DFT (PBEsol) gives tetragonal CaTc$_2$Si$_2$ (I4/mmm) a volume of 16.9 Å³ per atom.
DFT (PBE) gives orthorhombic Cr$_2$SbPSe$_6$ (Pmn2$_1$) a mass per unit volume of 5.03 g/cm^3, an energy above the convex hull of competing phases of 41 meV/atom and a cohesive energy E$_c$ of 3.34 eV/atom.
r2SCAN meta-GGA gives tetragonal YFe$_4$Ni$_8$ (I4/mmm) a maximum local magnetic moment of 2.99 μ_B, a saturation magnetisation μ_0M_s of 1.17 T, a modulus of the electron spin polarization P(E$_F$) of 54 % and a ferromagnetic stabilization energy relative to the lowest competing magnetic order of 40 meV per magnetic atom.
r2SCAN+U gives NaFeGe2O6 (C2/c) a mass per unit volume of 4.52 g/cm^3.
In experiments on ZnIn2S4 (R3m), the volume is 22.65 Å³/atom (diffraction). r2SCAN+rVV10 gives monoclinic zinc indium sulfide (ZnIn$_2$S$_4$) (Pc) a volume of 23.8 Å³ per atom.
r2SCAN meta-GGA gives tetragonal MnFeP (P4/nmm) a magnetization M of 0.62 Bohr magnetons per atom.
r2SCAN+U gives orthorhombic cobalt trifluoride (CoF$_3$) (C222$_1$) a theoretical electronic band gap of 2.60 eV.
Experiment gives Cu2SnS3 (ZnS type, F-43m) a density of 4.74 g/cm³ (X-ray). r2SCAN+rVV10 gives orthorhombic dicopper tin trisulfide (Cu$_2$SnS$_3$) (C222) a mass per unit volume of 4.80 g/cm^3, an energy above the convex hull of competing phases of 26 meV/atom and a cohesive energy E$_c$ of 3.91 eV/atom.
r2SCAN+rVV10 gives hexagonal KCdAs (P$\bar{6}$m2) a volume of 29.7 Å³ per atom.
r2SCAN meta-GGA predicts that B2IrLaOs (Fdd2, no. 43) has a mass per unit volume of 11.73 g/cm^3, an energy above the convex hull of competing phases of -39 meV/atom, a cohesive energy E$_c$ of 7.03 eV/atom and a DOS at the Fermi level of 0.23 per eV per atom.
In the lab, Be2SiO4 (R-3) shows a volume of 8.85 Å³/atom (diffraction). DFT (PBE) predicts that Be2SiO4 (I-42d) has a volume of 8.3 Å³ per atom.
HSE06 hybrid DFT gives RbLuF4 (P4/mmm) a heat of formation of -3.75 eV/atom.
r2SCAN+rVV10 predicts that rhombohedral Cs$_5$Lu$_3$Cr$_2$S$_{10}$ (R$\bar{3}$m) (remark: the magnetic order is undecided) has a magnetization M of 0.30 Bohr magnetons per atom.
r2SCAN+D4 gives 1T-zirconium diselenide (P$\bar{3}$m1) a heat of formation of -1.58 eV/atom.
r2SCAN meta-GGA gives Cu2ZnSiTe4 (P-42c) a volume of 26.6 Å³ per atom.
HSE06 hybrid DFT predicts that CuAuI4 (P2/c) (no spin) has a volume of 40.5 Å³ per atom.
r2SCAN meta-GGA gives MnNiAs (Cmc21) a volume of 14.0 Å³ per atom.
r2SCAN meta-GGA gives orthorhombic NpFeSi$_2$ (Cmcm) a mass per unit volume of 8.59 g/cm^3, an energy above the convex hull of competing phases of 72 meV/atom, a cohesive energy E$_c$ of 5.03 eV/atom and a DOS at the Fermi level of 0.74 per eV per atom.
r2SCAN+rVV10 gives NiFe4S4 (Cmcm) a mass per unit volume of 4.53 g/cm^3, an energy above the convex hull of competing phases of 108 meV/atom, a cohesive energy E$_c$ of 4.48 eV/atom and a DOS at the Fermi level of 0.28 per eV per atom.
HSE06 hybrid DFT predicts that rhombohedral TlSrPbTaO$_6$ (R3) has a theoretical electronic band gap of 1.50 eV.
r2SCAN+U gives tetragonal Mn$_2$HF$_3$ (P$\bar{4}$2$_1$m) a volume of 12.5 Å³ per atom.
HSE06 hybrid DFT gives rhombohedral Cs$_2$TlSbCl$_6$ (R$\bar{3}$) a theoretical electronic band gap of 2.40 eV.
r2SCAN meta-GGA gives orthorhombic Sm$_7$Cd$_6$Si$_2$ (Cmmm) (remark: 4f moments left out; the magnetic order is undecided) a magnetization M of 0.12 Bohr magnetons per atom.
DFT (PBE) gives HfSeS (P3m1) a heat of formation of -1.46 eV/atom.